Formula	Space group	Theory	Result	experiment
elpasolite Cs₂F₆InNa	-	GGA-PBE	volume per atom 18.8 Å3/atom	volume = 17.65 Å³/atom (diffraction)
YLaAl2O6	P-3m1	r²SCAN	volume per atom 12.6 Å3/atom	-
Co₂Ni₃Tb	#65	GGA-PBEsol	volume per atom 12.9 Å3/atom	-
alpha-Al	-	GGA-PBE	stiffness matrix element C44 35.02 GPa	C44 = 28 GPa (fcc, single crystal, 298 K)